When cubic Mn (Im-3m) is calculated with PBE (remark: not the ground state), the elastic stiffness constant C12 is 241.7 GPa, the elastic stiffness constant C44 is 144.3 GPa, the largest on-site spin moment is 0.865 Bohr magnetons and the polycrystalline Poisson's ratio ν (Hill average) is 0.401. In experiments on Mn (I-43m), the ordered moment is 1.7 μB (for Mn). In experiments on Mn (α, complex cubic, I-43m), the Poisson's ratio is 0.24.

We ran PBEsol on Y2O3 (R-3c) and found that its electron effective mass is 0.49 m0.

We ran PBE on tetragonal In1 Ni1 Sb2 (P-4m2) and found that its cell volume per atom is 29.3 Å3/atom.

We ran r2SCAN on orthorhombic Au2 P2 Pb1 (Cmcm) and found that its D(E) averaged from about 0.2 eV below to about 0.2 eV above EF is 0.310 states/eV per atom.

When monoclinic Al1 As3 Ga2 (Cm) (using the Ga2AlP3 cell parameters) is calculated with HSE06@PBE, the calculated smallest direct gap is 2.122 eV.

When orthorhombic Ca2 Cu1 O3 (Immm) (using the Sr2CuO3 cell parameters) is calculated with PBEsol, the mean nearest-neighbour distance is 2.117 angstrom and the avg. NN distance at the Ca site (7 neighbors) is 2.571 angstrom.

When an isolated sheet of Hf1 Se10 Sn1 is calculated with PBE, the D(E) averaged from about 0.2 eV below to about 0.2 eV above EF is 0.153 states/eV per atom.

We ran PET-OMat-S (machine-learned potential) on Cd3MgS3Se (P3m1) and found that its elastic stiffness constant C44 is 15.26 GPa, its polycrystalline Poisson's ratio ν (Hill average) is 0.351, its longitudinal wave velocity of the polycrystalline aggregate is 4.169 km/s, its polycrystalline shear wave velocity is 1.999 km/s and its Debye temperature from elastic constants is 225.0 K.

When Ag2CdSiSe4 (I-4) is calculated with PBEsol, the calculated smallest direct gap is 0.672 eV.

We ran optB88-vdW on cubic Al1 Te8 V4 (F-43m) (using the Nb4AlTe8 cell parameters) and found that its magnetic moment is 0.53 μB/atom.

We ran LDA on orthorhombic B2 N1 P1 (Pmm2) and found that its direction-averaged hole mass mh (harmonic mean) is 0.491 m0.

We ran RPBE on tetragonal Ir1 W1 (P4/mmm) (remark: without LO-TO splitting) and found that its highest Γ-point phonon frequency is 146 cm⁻¹.

When Ti2CN (R-3m) is calculated with PBEsol, the cell volume per atom is 9.6 Å3/atom.

When tetragonal Ge1 Si2 Sn1 (P-4m2) (biaxially strained by +0.75% in the (001) plane) is calculated with LDA, the energy relative to the unstrained structure is 0.990 meV/atom and the mean biaxial stress (tension positive) is 0.900 GPa.

When rhombohedral Ge1 Hf1 Mg2 O6 (R3) is calculated with PBE, the formation energy from the elements is -2.57 eV/atom.

We ran GLLB-SC on high cristobalite (SiO2) and found that its electron effective mass is 0.63 m0. Experiment gives SiO2 (amorphous) an electron mass of 0.5 m_e (film, tunnelling effective mass, thermally grown thin oxide, Fowler-Nordheim tunnelling).

When a sheet of GeCrTe3 (+0.8% biaxial strain in its plane) is calculated with LDA, the largest on-site spin moment is 2.783 Bohr magnetons.

We ran GLLB-SC on T2-MgAl2C2 (biaxially strained by -0.8% in the (11-20) plane) and found that its electron effective mass is 0.39 m0.

We ran PET-OMat-S (machine-learned potential) on TiSiO4 (I-4) (+1% biaxial strain in the (110) plane, other dimensions held) and found that its energy relative to the unstrained structure is 2.971 meV/atom and its mean biaxial stress (tension positive) is 2.250 GPa.

We ran PBE on hexagonal Ag1 Au2 Sb1 (P-6m2) and found that its D(E) averaged from about 0.2 eV below to about 0.2 eV above EF is 0.440 states/eV per atom and its mean Fermi velocity ⟨vF⟩ is 8.397 10⁵ m/s.

When ZrWS4 (P-6m2) is calculated with GFN1-xTB (tight binding) (remark: doubtful: it relaxed to a cell whose proportions differ from the given one's by over 8%), the min. optical phonon freq. at Γ (imag. as negative) is 23.72 cm⁻¹.

We ran PBEsol on orthorhombic Hf2 N4 Nb1 Ta1 (Pmm2) and found that its D(E) averaged from about 0.2 eV below to about 0.2 eV above EF is 0.292 states/eV per atom.

We ran PBEsol on tetragonal Mn1 O3 Zn1 (I4/mcm) and found that its calculated smallest direct gap is 0.219 eV.

When tetragonal Ge1 P8 Si3 Zn4 (P-4) is calculated with LDA, the cell volume per atom is 18.6 Å3/atom.

We ran PET-MAD-S 1.6+D3(BJ) (machine-learned potential) on trigonal Hf1 S1 Se1 (P3m1) and found that its formation energy from the elements is -1.72 eV/atom.

We ran PW91 on zinc-blende GaP (F-43m) and found that its average high-frequency dielectric constant is 10.65, its static refractive index n(0) averaged over directions is 3.264 and its birefringence (ne − no) is 0.000. Measurements on GaP (F-43m) find an electronic permittivity of 9.11 and a refractive index of 3.452 (zincblende, about 540-590 nm where possible).

When BaZrAu4Al4 (P4mm) (at 2 GPa) is calculated with optB88-vdW, the D(E) averaged from about 0.2 eV below to about 0.2 eV above EF is 0.514 states/eV per atom.

When monoclinic Ag7 In1 O4 (C2/m) is calculated with PBEsol, the shortest bond length from O to its first coordination sphere is 2.056 angstrom and the largest O–ligand distance in the first coordination shell is 2.283 angstrom.

When cubic Au1 Ge1 Li2 (F-43m) (using the Li2AuSn cell parameters) is calculated with r2SCAN, the D(E) averaged from about 0.2 eV below to about 0.2 eV above EF is 0.282 states/eV per atom and the mean Fermi velocity ⟨vF⟩ is 9.080 10⁵ m/s.

When trigonal La1 O3 Y1 (P3m1) (under biaxial strain of +2.4% in the (0001) plane, other dimensions fixed) is calculated with PBE, the static relative permittivity is 31.6. Experimentally, La1 O3 Y1 (Pnma) has a static permittivity of 29 (film, La2O3 and Y2O3 combined 1:1).

We ran HSE06 on cubic Al1 As4 In3 (P-43m) and found that its calculated smallest direct gap is 1.099 eV.

We ran r2SCAN on BaAuBi (P63/mmc) and found that its elastic stiffness constant C44 is 20.93 GPa, its polycrystalline Poisson's ratio ν (Hill average) is 0.268, its longitudinal wave velocity of the polycrystalline aggregate is 2.893 km/s, its polycrystalline shear wave velocity is 1.630 km/s and its Debye temperature from elastic constants is 168.2 K.